monoclinic Cu3AgZn2Si2Te8 [C2, No. 5], (010) biaxial strain, ε = +1%
functional: TASK
median ħω of optical transitions: 4.543 eV

triclinic IAtCl2 [P-1, No. 2]
functional: r²SCAN+D3(BJ)
formation energy from the elements: -0.4 eV per atom

orthorhombic Ti6CrMn5 [Cmmm, No. 65]
functional: MACE-MPA-0 (machine-learned potential)
bulk modulus K: 158 GPa

tetragonal lithium uranate [I4/mmm, No. 139]
functional: DFT-r2SCAN
hole effective mass mh* harmonically averaged over directions: 3.327 mₑ

Co4Ni3 [I4/mmm]
functional: DFT-PBEsol
formation energy from the elements: 0.0 eV per atom

anti-K2NiF4-type Sr4Sb2O
functional: TASK
conduction-band effective mass: 0.26 mₑ

triclinic C8H8Fe2N8O4S2 [P-1, No. 2], at 0.5 GPa
functional: DFT (LDA)
average volume per atom: 10 Å3/atom
measured: C8H8Fe2N8O4S2 (P-1) at ambient pressure: volume = 12.20 Å³/atom (183 K, diffraction)

monoclinic Cd3Hg3SSe5 [Cm, No. 8]
functional: MACE-MPA-0 (machine-learned potential)
remark: without LO-TO splitting
highest-frequency Γ mode without LO–TO splitting: 237 cm-1

C31H19N3 [Cc], at 3 GPa
functional: SCC-DFTB+LJ (tight binding)
remark: doubtful
hole effective mass mh* harmonically averaged over directions: 8.108 mₑ

monoclinic CuSn2Bi [P2_1/m, No. 11]
functional: DFT-r2SCAN
remark: doubtful: it includes the strain energy of another functional's geometry
formation energy from the elements: 0.2 eV per atom

γ-molybdenum monocarbide, shear strain of +3.6% between the [0001] and [11-20] directions
functional: PET-OMAD-S (machine-learned potential)
ΔE vs. the undeformed cell: 8.821 meV per atom
shear stress σs: 7.659 GPa

tetragonal Mn2Fe3Ni2 [I4mm, No. 107], ε_biax = -3% in the (110) plane, all other strains zero
functional: DFT-HSE06
net spin moment: 1.9 μB per atom

tetragonal Ca4GeTeSe4 [I4/m, No. 87]
functional: DFT-HSE06
computed bandgap energy: 1.8 eV

MgPb4S2Se3 [R3m]
functional: DFT-r2SCAN
conduction-band effective mass: 0.69 mₑ

monoclinic TaNi7 [C2/m, No. 12]
functional: DFT-r2SCAN
density: 10.88 g cm⁻³
average nearest-neighbor distance ⟨dNN⟩: 2.467 Å
unit cell dimension a: 8.006 Å
lattice constant b: 3.534 Å
unit-cell parameter c: 7.125 Å
lattice angle β of the conventional cell: 116.3 deg

KHS [Pmc21]
functional: PBEsol+D3(BJ)
conduction-band effective mass: 0.50 mₑ

trigonal Cd2Zn2SSe3 [P3m1, No. 156]
functional: DFT-r2SCAN
remark: without LO-TO splitting
highest-frequency Γ mode without LO–TO splitting: 314 cm-1

WOBr2I2 [P1]
functional: r²SCAN+rVV10
density: 5.866 g cm⁻³
average nearest-neighbor distance ⟨dNN⟩: 2.351 Å
unit cell dimension a: 7.035 Å
lattice constant b: 7.047 Å
unit-cell parameter c: 7.565 Å

orthorhombic CuAgSb2Se4 [Pmn2_1, No. 31]
functional: DFT-HSE06
computed minimum direct band gap: 1.323 eV

cubic WCo3 [Pm-3n, No. 223]
functional: DFT-r2SCAN
formation energy from the elements: 0.2 eV per atom

tetragonal PbSbNO2 [P4/mmm, No. 123]
functional: DFT-r2SCAN
density: 9.370 g cm⁻³
average nearest-neighbor distance ⟨dNN⟩: 2.193 Å
unit cell dimension a: 4.048 Å
unit-cell parameter c: 4.054 Å
avg. NN distance at the Sb site (6 neighbors): 2.025 Å

Ag3AsS4 [Pmn21], at 1.5 GPa
functional: PET-OMat-S+D3(BJ) (machine-learned potential)
average volume per atom: 21 Å3/atom
measured: Ag3AsS4 (Pmn21) at ambient pressure: volume = 22.33 Å³/atom (diffraction)

V2S5 [Pmmn]
functional: HISS
conduction-band effective mass: 1.20 mₑ

Mg2PdCu3 [R-3m]
functional: EAM (force field)
remark: without LO-TO splitting
highest-frequency Γ mode without LO–TO splitting: 282 cm-1